DFT results

| Compound | Space group | lab value | Method | Bulk modulus B [GPa] |
|---|---|---|---|---|
| NbC | No. 225 | bulk modulus = 320 GPa (298 K, isothermal) | r2SCAN | 311 |
| CuAl2 | I4/mcm | bulk modulus = 117 GPa (powder, equation of state fit) | r2SCAN | 114 |